Calculated properties

wurtzite AlSb (P6_3mc, hexagonal), -2.4% equibiaxial strain in (0001); PBE+D4; computed band gap 0.90 eV; vs measured: unstrained AlSb (F-43m): band gap 1.6 eV